Computed values

r2SCAN+SOC run on MgCuLa in P-62m finished: mean density of states in a window of roughly ±0.2 eV centred on E_F = 0.721 states/eV per atom
PBEsol+SOC run on InNi2PdCo in P3m1, no. 156 finished: mean density of states in a window of roughly ±0.2 eV centred on E_F = 1.164 states/eV per atom, maximum spin magnetic moment on a single atom = 1.856 μB, maximum absolute local orbital moment = 0.063 μB
TASK run on Sn2CuAu2Co in Immm, no. 71, -0.75% uniaxial strain along [100] (remark: not the ground state; doubtful: the run may have ended in a false, metastable or unconverged electronic or spin state) finished: mean density of states in a window of roughly ±0.2 eV centred on E_F = 0.564 states/eV per atom, near-E_F spin polarization = -54.56 %, maximum spin magnetic moment on a single atom = 1.707 μB
optB88-vdW run on RuYP in P-62m, no. 189 finished: mean density of states in a window of roughly ±0.2 eV centred on E_F = 0.292 states/eV per atom
GGA-PBEsol run on Nb3CN2 in P-62m, no. 189 finished: mean density of states in a window of roughly ±0.2 eV centred on E_F = 0.425 states/eV per atom, Hill shear modulus = 197.3 GPa, Hill-averaged Young's modulus = 491.1 GPa, C11 = 556.9 GPa, C12 = 216.1 GPa, C13 = 135.2 GPa
LDA run on ScGeTe in P4/nmm, no. 129 finished: mean density of states in a window of roughly ±0.2 eV centred on E_F = 0.475 states/eV per atom
mBEEF run on InPd3 in Pm-3m, no. 221, -0.8% uniaxial strain along [110] finished: mean density of states in a window of roughly ±0.2 eV centred on E_F = 0.779 states/eV per atom, average band velocity magnitude at E_F = 3.711 10⁵ m/s, strain-induced change in total energy = 0.333 meV/atom, uniaxial stress σ (positive in tension) = -0.863 GPa
HSE run on AlFeMn2 in P4/mmm, no. 123 (remark: doubtful: it relaxed to a cell whose proportions differ from the given one's by over 8%) finished: mean density of states in a window of roughly ±0.2 eV centred on E_F = 0.306 states/eV per atom, near-E_F spin polarization = -7.99 %, Hill shear modulus = 66.15 GPa, Hill-averaged Young's modulus = 159.3 GPa, C11 = 138.3 GPa, C12 = 58.27 GPa
BEEF-vdW run on AuNb in P4/mmm, no. 123 finished: mean density of states in a window of roughly ±0.2 eV centred on E_F = 0.913 states/eV per atom, average band velocity magnitude at E_F = 5.090 10⁵ m/s, Hill shear modulus = 64.89 GPa, Hill-averaged Young's modulus = 172.3 GPa, C11 = 238.3 GPa, C12 = 106.3 GPa
optB88-vdW run on Pd2Au2Zn in I4/mmm finished: mean density of states in a window of roughly ±0.2 eV centred on E_F = 0.262 states/eV per atom
HISS run on gamma′-Ni3Al in Pm-3m, +1.2% biaxial strain in the (110) plane finished: mean density of states in a window of roughly ±0.2 eV centred on E_F = 0.218 states/eV per atom, near-E_F spin polarization = 25.12 %, maximum spin magnetic moment on a single atom = 0.555 μB, strain-induced change in total energy = 3.817 meV/atom, mean in-plane normal stress in the tension-positive convention = 4.348 GPa; vs measured: unstrained Ni3Al (cubic Cu3Au type (L1_2), Pm-3m): ordered moment 0.075 μB (for Ni, magnetisation)
GGA-PBEsol run on TiNbWAg in Pmmm, on the lattice of TiNbWRu finished: mean density of states in a window of roughly ±0.2 eV centred on E_F = 0.806 states/eV per atom, average band velocity magnitude at E_F = 4.078 10⁵ m/s, polarization-averaged intraband plasma energy = 5.403 eV, bulk resistivity × MFP, directional mean = 8.472 10⁻¹⁶ Ω m²
r2SCAN+SOC run on AgY2C in R-3m, no. 166 finished: mean density of states in a window of roughly ±0.2 eV centred on E_F = 0.869 states/eV per atom, average band velocity magnitude at E_F = 3.071 10⁵ m/s
r²SCAN run on ZnSrO2 in P4/mmm, no. 123 finished: mean density of states in a window of roughly ±0.2 eV centred on E_F = 0.057 states/eV per atom
HSE run on CrGeS2 in R-3m, no. 166, on the lattice of CrSnS2 finished: mean density of states in a window of roughly ±0.2 eV centred on E_F = 0.254 states/eV per atom, near-E_F spin polarization = 42.60 %, maximum spin magnetic moment on a single atom = 2.968 μB
GGA-PBEsol run on IrCuAl4 in R-3m finished: mean density of states in a window of roughly ±0.2 eV centred on E_F = 0.334 states/eV per atom, Hill shear modulus = 47.35 GPa, Hill-averaged Young's modulus = 125.3 GPa, C11 = 176.5 GPa, C12 = 82.45 GPa, C13 = 88.19 GPa
rev-vdW-DF2 run on MgCuAl in I4mm finished: mean density of states in a window of roughly ±0.2 eV centred on E_F = 0.314 states/eV per atom, average band velocity magnitude at E_F = 9.910 10⁵ m/s
r²SCAN run on ZrScPSe in R3m, no. 160 finished: mean density of states in a window of roughly ±0.2 eV centred on E_F = 0.291 states/eV per atom, average band velocity magnitude at E_F = 3.319 10⁵ m/s, polarization-averaged intraband plasma energy = 2.145 eV, basal-plane Drude plasma energy ħω_p = 2.429 eV, Drude plasma energy ħω_p along the c axis = 1.415 eV, bulk resistivity × MFP, directional mean = 44.02 10⁻¹⁶ Ω m²
HSE run on GaZn2AgBa in Imm2, no. 44, at 3 GPa finished: mean density of states in a window of roughly ±0.2 eV centred on E_F = 0.348 states/eV per atom
r²SCAN run on ZnPdSrBa in R3m, no. 160 finished: mean density of states in a window of roughly ±0.2 eV centred on E_F = 0.661 states/eV per atom, polarization-averaged intraband plasma energy = 2.842 eV, basal-plane Drude plasma energy ħω_p = 2.838 eV, Drude plasma energy ħω_p along the c axis = 2.849 eV, bulk resistivity × MFP, directional mean = 31.84 10⁻¹⁶ Ω m², (ρλ)_ab = 31.94 10⁻¹⁶ Ω m²
r²SCAN run on Nb2C in P-3m1, -2.4% uniaxial strain along [0001] finished: mean density of states in a window of roughly ±0.2 eV centred on E_F = 0.384 states/eV per atom, average band velocity magnitude at E_F = 3.379 10⁵ m/s, strain-induced change in total energy = 10.78 meV/atom, uniaxial stress σ (positive in tension) = -10.02 GPa
HISS run on ε-TaN in P-62m, no. 189, at 2 GPa finished: mean density of states in a window of roughly ±0.2 eV centred on E_F = 0.059 states/eV per atom
r²SCAN run on Hf4N in Cmmm, no. 65, on the lattice of Ti4N finished: mean density of states in a window of roughly ±0.2 eV centred on E_F = 0.432 states/eV per atom, polarization-averaged intraband plasma energy = 3.705 eV, bulk resistivity × MFP, directional mean = 17.61 10⁻¹⁶ Ω m²
LDA run on Pd2NiSi6 in P-3m1 finished: mean density of states in a window of roughly ±0.2 eV centred on E_F = 0.325 states/eV per atom